Computed values

## As1 Ba1 Na1 O4 (P3m1, no. 156)
r2SCAN results
electron effective mass in the ab plane: 0.47 m_e
electron effective mass along the c axis: 0.44 m_e

## Co1 La2 Ni1 O6 (P21/c, no. 14)
r²SCAN+U results
shear modulus: 71.6 GPa
Young's modulus of elasticity: 188 GPa
Poisson's ratio (μ): 0.31
mass per unit volume: 7.11 g/cc
bulk modulus under hydrostatic loading: 165 GPa
universal anisotropy index A^U: 0.16

## Bi3AsSe3 (P21/m)
r²SCAN+rVV10 shifted to the HSE06 gap results
real part of the refractive index at 589 nm with the electric field 17° off the a axis: 4.07
refractive index at 589 nm for light polarized along b: 3.79
RI at 589 nm (13° from the c axis): 4.17

## Ba1 In1 Pd2 Sb1 (P4/nmm, no. 129), 121Sb Mössbauer spectroscopy
r²SCAN+rVV10 results
Sb isomer shift δ (vs. InSb): -0.47 mm/s
Sb Mössbauer quadrupole coupling constant e²qQ: 8.77 mm/s
V_zz(Sb): -20.0 ×10²¹ V/m²
Sb-site field-gradient asymmetry parameter: 0.00

## Fe1 Ir1 Sc1 (Imma, no. 74)
r2SCAN results
formation enthalpy: -0.7 eV atom⁻¹

## Cs2KAgF6 (Fm-3m)
r2SCAN results
bulk elastic modulus: 37 GPa

## Br1 Cu6 Ga1 O8 (Fm-3m, no. 225)
r2SCAN results
energy above the hull (EAH): 0.0 meV per atom
E_coh: 4.07 eV atom⁻¹
mass per unit volume: 6.01 g/cc

## Au4 Ba1 Sr5 (C2/m, no. 12)
r2SCAN results
wavelength of the dip in reflectivity: 410 nm
reflectance R(λ_dip): 15 %

## Ca1 Mg30 O32 Ti1 (P4/mmm, no. 123)
r²SCAN+U results
energy separation to the next valence band of the same spin: 0.00 eV

## Mn5(HAsO4)2(AsO4)2·10H2O (P-1, no. 2)
r²SCAN+U results
average volume per atom: 10 Å³ per atom
experimental value: volume 9.83 Å³/atom (diffraction)

## Mg1 Ni16 Sr2 (R3m, no. 160)
r2SCAN results
average volume per atom: 13 Å³ per atom

## AcRuPN (P4/nmm)
r2SCAN results
V_zz(P): 2.56 ×10²¹ V/m²
P-site field-gradient asymmetry parameter: 0.00
V_zz(N): 1.90 ×10²¹ V/m²
N-site field-gradient asymmetry parameter: 0.00
magnitude of C_Q(N): 0.938 MHz
frequency of the uppermost N NQR line: 0.703 MHz